Calculations on GeSi2N4 (Imma) (+3.38% shear strain between [010] and [001]) with DFT-PBEsol yield a mean nearest-neighbour distance of 1.827 Å, a shortest center-to-vertex distance in the Ge coordination polyhedron of 1.957 Å and a longest Ge–neighbour distance in the first coordination sphere of 1.984 Å.
Calculations on HfTiVN3 (I4mm) (+1.2% biaxial strain in the (001) plane) with DFT-r2SCAN yield a unit-cell edge length a of 3.084 Å, a unit-cell parameter c of 12.99 Å, a crystal density of 8.580 g/cm3, a mean nearest-neighbour distance of 2.066 Å, a shortest center-to-vertex distance in the V coordination polyhedron of 2.043 Å and a longest V–neighbour distance in the first coordination sphere of 2.286 Å.
With MACE-MPA-0 (machine-learned potential), we obtain for GaAlP$_{2}$ (#115) ((001) in-plane biaxial strain of +1.5%, no out-of-plane cell relaxation) a total energy per atom referenced to zero strain of 5.548 meV/atom and an average in-plane stress (tensile positive) of 2.775 GPa.
With SevenNet-0 (machine-learned potential), we obtain for In$_{2}$GaP$_{3}$ (#119) (-3% (001) biaxial strain) (remark: without LO-TO splitting) a maximum zone-center phonon frequency (no LO-TO splitting) of 338 cm-1.
Calculations on In$_{5}$GaNAs$_{5}$ (#156) with DFT-PBEsol yield an average volume per atom of 25.4 Å^3/atom.
Calculations on LiPdSi$_{2}$ (#63) with MACE-MPA-0 (machine-learned potential) (remark: doubtful: it relaxed to a cell whose proportions differ from the given one's by over 8%) yield a compression modulus of 78 GPa.
Calculations on WMoS$_{2}$Se$_{2}$ (#6) (-3% (001) biaxial strain) with PBE+D3(BJ) yield a softest optical mode frequency at q = 0 (negative if unstable) of 131.8 cm-1.
Calculations on HfTi$_{3}$O$_{8}$ (#13) (P2/c configuration, 50% heteroatomic pairs) with DFT-PBE yield an average volume per atom of 12.3 Å^3/atom.
Calculations on ZrNiGe (#62) with DFT-PBE yield a unit-cell edge length a of 6.579 Å, a unit cell dimension b of 3.892 Å and a unit-cell parameter c of 7.384 Å. As measured, it has a = 6.553, b = 3.883, c = 7.36 Å (quoted from experiment, on the paper's own axes).
Calculations on InAlN$_{2}$ (#31) (-3% (001) biaxial strain) with PET-MAD-S 1.6 (machine-learned potential) yield a total energy per atom referenced to zero strain of 27.93 meV/atom and an average in-plane stress (tensile positive) of -12.12 GPa.
With DFT-PBEsol, we obtain for In2Al3P3As2 (R3m) a directional harmonic mean hole mass ⟨1/m$_{h}$*⟩⁻¹ of 0.231 mₑ.
Calculations on WPtTe$_{4}$ (#8) with rev-vdW-DF2 yield a crystal density of 9.396 g/cm3, a mean nearest-neighbour distance of 2.687 Å, a unit-cell edge length a of 13.06 Å, a unit cell dimension b of 3.774 Å, a unit-cell parameter c of 6.381 Å and a ∠(a, c) of the conventional cell of 91.08 °.
With DFT-r2SCAN, we obtain for Sr (Fm-3m) (remark: doubtful: differences from other cells or methods may come from unequal k-meshes, smearings or other settings) a compression modulus of 12 GPa. In experiments on Sr (Fm-3m), the bulk modulus is 12.2 GPa (compressibility).
Calculations on beta-NiMn with LAK yield an average volume per atom of 13.2 Å^3/atom. In the lab, it shows a volume of 13.23 Å³/atom (diffraction).
Calculations on HfGeSi$_{2}$O$_{8}$ (#119) (in the HfZrSi$_{2}$O$_{8}$ lattice) with DFT-PBE yield a mean nearest-neighbour distance of 1.739 Å and an average distance from the Ge site to its 8 nearest neighbors of 2.185 Å.
With optB88-vdW, we obtain for TaMoS$_{4}$ (#187) (+1% (0001) biaxial strain) a mean density of states in a window of roughly ±0.2 eV centred on E$_{F}$ of 0.419 states/eV per atom, a total energy per atom referenced to zero strain of 2.950 meV/atom and an average in-plane stress (tensile positive) of 2.474 GPa.